ordered Sn0.5Ge0.5S0.75SeTe0.25 in P3m1, #156 (superlattice with 2/2 periodicity) was studied in r2SCAN+D3(BJ), where its volume equals 23.9 Å³/atom.
Within LDA, ZnCdHg2S2Te2 in P3m1 (1 + 1 superlattice) is found to have a volume of 27.2 Å³/atom.
cubic SrHfO3 was studied in PBEsol, where its volume equals 13.7 Å³/atom.
Na2MgGeO4 in C2/m was studied in PBEsol, where its volume equals 10.3 Å³/atom.
Within PET-OMat-S (machine-learned potential), Nb2Mo3W3 in R-3m (1 + 1 superlattice) is found to have a volume of 16.5 Å³/atom.
TaHfVC2 in R3m, #160 was studied in r2SCAN, where its volume equals 12.5 Å³/atom.
ordered CdTe0.25S0.25Se0.5 in P3m1, #156 (superlattice with 2/2 periodicity) was studied in PBEsol, where its volume equals 28.8 Å³/atom.
Fe2Ni2Co in P4/m, #83 (superlattice with 1/1 periodicity) was studied in SevenNet-l3i5 (machine-learned potential), where its volume equals 11.1 Å³/atom.
NiCuIn in P3m1 was studied in PET-OMat-S (machine-learned potential), where its volume equals 15.5 Å³/atom.
PdNiGeSi in Pm, #6 was studied in PBEsol, where its volume equals 13.9 Å³/atom.
Al2SbAs in Pmn21 (2 + 2 superlattice) was studied in PET-MAD-S 1.6 (machine-learned potential), where its volume equals 26.1 Å³/atom.
Ti4GaSn in P-6m2, #187 (superlattice with 1/1 periodicity) was studied in MACE-MPA-0 (machine-learned potential), where its volume equals 17.3 Å³/atom.
Within EAM (force field), Fe4CoNiPt2 in Pmmm, #47 (superlattice with 1/1 periodicity) is found to have a volume of 11.9 Å³/atom.
Ca2SrMgSi2 in P21/c (2 + 2 superlattice) was studied in PBE, where its volume equals 27.5 Å³/atom.
HfZr2MoN4 in Cm, #8 was studied in MACE-MPA-0 (machine-learned potential), where its volume equals 11.9 Å³/atom.
HfSi2C3 in P63mc, #186 was studied in SCAN, where its volume equals 12.0 Å³/atom.
Within PBEsol, ordered In0.25Ga0.25Al0.5P in R3m, #160 (superlattice with 2/2 periodicity) is found to have a volume of 21.5 Å³/atom.
Within PBE, BaCaZr2O6 in Amm2 is found to have a volume of 14.8 Å³/atom.
Ni2SnBi in P-6m2, #187 (superlattice with 1/1 periodicity) was studied in optB88-vdW, where its volume equals 18.7 Å³/atom.
Al2SbBi in P-4m2, #115 was studied in PBEsol, where its volume equals 30.6 Å³/atom.
CoPtNi2Cu2 in P3m1, #156 (superlattice with 1/1 periodicity) was studied in PET-OMat-S (machine-learned potential), where its volume equals 12.2 Å³/atom.
Within PBEsol, rutile VO2 in P42/mnm is found to have a volume of 9.6 Å³/atom. Measurements on VO2 (P42/mnm) find a volume of 9.77 Å³/atom (diffraction).
Within PET-OMat-S (machine-learned potential), AgPb in P4/mmm (1 + 1 superlattice) (remark: doubtful) is found to have a volume of 24.5 Å³/atom.
Within SevenNet-0 (machine-learned potential), ordered SnS0.5Se0.5 in R-3m, #166 is found to have a volume of 26.4 Å³/atom.